[r2SCAN+U] Na₄Ni₃Sb₂O₁₀ in C2/m, No. 12: average volume per atom = 11.4 Å³/atom
[DFT (r2SCAN)] Rh₂NbGa in Fm-3m, No. 225: average volume per atom = 15.0 Å³/atom
[DFT (r2SCAN)] ScCrC₂ in P6₃/mmc, No. 194: average volume per atom = 10.4 Å³/atom
[DFT (r2SCAN)] Cd₂MnTe₃ in P3m1, No. 156: average volume per atom = 34.0 Å³/atom
[rev-vdW-DF2] HgZrS₂ in P-3m1, No. 164: average volume per atom = 25.9 Å³/atom
[DFT (r2SCAN)] ScPdZn in Pnma, No. 62: average volume per atom = 17.0 Å³/atom
[r2SCAN+rVV10] ordered CdTe₀.₈Se₀.₂ in I-4, No. 82: average volume per atom = 33.3 Å³/atom
[r2SCAN+rVV10] Ga₂Ge₂O₇ in P2₁/c, No. 14: average volume per atom = 11.9 Å³/atom
[DFT (r2SCAN)] Sr₃Si₂As₄ in C2/c, No. 15: average volume per atom = 27.1 Å³/atom [expt.: volume = 26.78 Å³/atom (diffraction)]
[DFT (r2SCAN)] Pd4In3 in R-3: average volume per atom = 17.1 Å³/atom
[hybrid DFT (HSE06)] BaTi₂Nb₂O₆ in I4/mmm, No. 139: average volume per atom = 12.5 Å³/atom
[r2SCANh] Ba₂ZnO₃ in C2/c, No. 15: average volume per atom = 17.3 Å³/atom [expt.: volume = 17.36 Å³/atom (diffraction)]
[r2SCAN+U] NaNi₂IO₆ in R3, No. 146: average volume per atom = 11.1 Å³/atom
[r2SCAN+rVV10] cubic cesium lead trifluoride: average volume per atom = 22.1 Å³/atom [expt.: volume = 21.77 Å³/atom (diffraction)]
[hybrid DFT (HSE06)] BaGa₂Sb₂O₇ in R32, No. 155: average volume per atom = 18.2 Å³/atom
[DFT (r2SCAN)] Zr₃Tc₂Pd in P4/mmm, No. 123: average volume per atom = 18.0 Å³/atom
[vdW-DF-cx] trigonal barium disilicide in P-3m1, No. 164: average volume per atom = 24.9 Å³/atom [expt.: volume = 25.20 Å³/atom (diffraction)]
[DFT (r2SCAN)] β-tungsten monoboride in Cmcm, No. 63: average volume per atom = 10.3 Å³/atom [expt.: WB (I41/amd): volume = 10.27 Å³/atom (diffraction)]
[DFT (r2SCAN)] ordered Ga₀.₅Al₀.₅As₀.₅P₀.₅ in R3m, No. 160: average volume per atom = 21.6 Å³/atom
[HSEsol] CuGa₃As₂Te₂ in P-4m2, No. 115: average volume per atom = 24.4 Å³/atom
[DFT (r2SCAN)] RbAgPS₃ in C2/m, No. 12: average volume per atom = 26.2 Å³/atom
[hybrid DFT (HSE06)] Rb2InAlF6 in Fm-3m: average volume per atom = 17.7 Å³/atom
[DFT (r2SCAN)] LaAgAl6 in P4/mmm: average volume per atom = 20.3 Å³/atom
[hybrid DFT (HSE06)] calcium azide in Fddd, No. 70: average volume per atom = 13.4 Å³/atom
[DFT (r2SCAN)] titania(B): average volume per atom = 11.9 Å³/atom [expt.: TiO2 (P42/mnm): volume = 10.39 Å³/atom (diffraction)]
[rev-vdW-DF2] titanium oxybromide in Pmmn, No. 59: average volume per atom = 17.9 Å³/atom [expt.: volume = 18.77 Å³/atom (diffraction)]
[r2SCAN+rVV10] InNbS₂ in P-6m2, No. 187: average volume per atom = 19.7 Å³/atom
[r2SCAN+U] delafossite silver ferrite in R-3m, No. 166: average volume per atom = 12.5 Å³/atom [expt.: volume = 12.39 Å³/atom (diffraction)]
[r2SCAN+rVV10] Ga4SnSb2S in I-42m: average volume per atom = 26.5 Å³/atom
[DFT (r2SCAN)] La₃Cu₂ in I4/mmm, No. 139: average volume per atom = 27.0 Å³/atom
[DFT (r2SCAN)] clinoenstatite (MgSiO3) in P21/c: average volume per atom = 10.4 Å³/atom [expt.: volume = 10.61 Å³/atom (diffraction)]
[hybrid DFT (HSE06)] GaAl₂P₃ in P3m1, No. 156: average volume per atom = 20.5 Å³/atom